DFT results

Task: estimate the EAM (force field) result for Ti4CuAg [Cmmm] (remark: doubtful: it relaxed to a cell whose proportions differ from the given one's by over 8%; without LO-TO splitting).
Answer: highest phonon wavenumber at q = 0 (without LO–TO splitting) 279 cm^-1

Q: What does r²SCAN give for MnGe [P6/mmm] (remark: without LO-TO splitting)?
A: The highest phonon wavenumber at q = 0 (without LO–TO splitting) is 338 cm^-1.

Q: What does r²SCAN give for MoPdZr<sub>2</sub> [No. 123] (same cell size and shape as Ti<sub>2</sub>MoPd) (remark: without LO-TO splitting)?
A: The highest phonon wavenumber at q = 0 (without LO–TO splitting) is 285 cm^-1.

Task: estimate the r²SCAN result for BaTiMnP2O [Pmmm] (remark: without LO-TO splitting).
Answer: highest phonon wavenumber at q = 0 (without LO–TO splitting) 500 cm^-1

Q: What does r²SCAN give for NNbO<sub>2</sub>Sr [No. 108] (uniaxial [110] strain of +1%, laterally clamped) (remark: without LO-TO splitting)?
A: The highest phonon wavenumber at q = 0 (without LO–TO splitting) is 927 cm^-1.

Task: estimate the PBEsol result for CaBeSi2As4 [I-4] (remark: without LO-TO splitting).
Answer: highest phonon wavenumber at q = 0 (without LO–TO splitting) 404 cm^-1

Q: What does MACE-MPA-0+D3(BJ) (machine-learned potential) give for zinc-blende ZnSe [F-43m] (at 2 GPa) (remark: without LO-TO splitting)?
A: The highest phonon wavenumber at q = 0 (without LO–TO splitting) is 217 cm^-1.
Experiment gives ZnSe (zinc blende, F-43m) at ambient pressure a highest zone-centre phonon of 205 cm⁻¹ (powder, 300 K, Raman scattering).

Task: estimate the MACE-MPA-0 (machine-learned potential) result for KIn3Br4 [Cmmm] (remark: without LO-TO splitting).
Answer: highest phonon wavenumber at q = 0 (without LO–TO splitting) 104 cm^-1

Q: What does PBEsol give for HfMgO<sub>6</sub>ScY [No. 146] ((0001) biaxial strain, ε<sub>∥</sub> = -3.6%, ε<sub>⊥</sub> = 0) (remark: without LO-TO splitting)?
A: The highest phonon wavenumber at q = 0 (without LO–TO splitting) is 725 cm^-1.

Task: estimate the HSE06 result for FeSi-type CrSi (remark: without LO-TO splitting).
Answer: highest phonon wavenumber at q = 0 (without LO–TO splitting) 485 cm^-1

Task: estimate the r²SCAN result for BaPt2Zn2 [I4/mmm] (+1.12% shear strain between [100] and [001]) (remark: without LO-TO splitting).
Answer: highest phonon wavenumber at q = 0 (without LO–TO splitting) 169 cm^-1

Q: What does r²SCAN give for As<sub>2</sub>BaGeO<sub>8</sub> [No. 12] (-2% equibiaxial strain in (001)) (remark: without LO-TO splitting)?
A: The highest phonon wavenumber at q = 0 (without LO–TO splitting) is 949 cm^-1.

Task: estimate the HSE06 result for Rb<sub>2</sub>SnTe<sub>4</sub>Zn [No. 121] (same cell size and shape as Rb<sub>2</sub>ZnGeTe<sub>4</sub>) (remark: without LO-TO splitting).
Answer: highest phonon wavenumber at q = 0 (without LO–TO splitting) 207 cm^-1

Task: estimate the rVV10 result for Al<sub>2</sub>Si [No. 164] (remark: without LO-TO splitting).
Answer: highest phonon wavenumber at q = 0 (without LO–TO splitting) 294 cm^-1

Task: estimate the HSE06 result for Al<sub>4</sub>Cu<sub>5</sub>Ta [No. 123] (remark: without LO-TO splitting).
Answer: highest phonon wavenumber at q = 0 (without LO–TO splitting) 296 cm^-1

Q: What does SevenNet-0 (machine-learned potential) give for Al<sub>2</sub>In<sub>3</sub>P<sub>2</sub>Sb<sub>3</sub> [No. 160] (-1.5% equibiaxial strain in (0001)) (remark: without LO-TO splitting)?
A: The highest phonon wavenumber at q = 0 (without LO–TO splitting) is 412 cm^-1.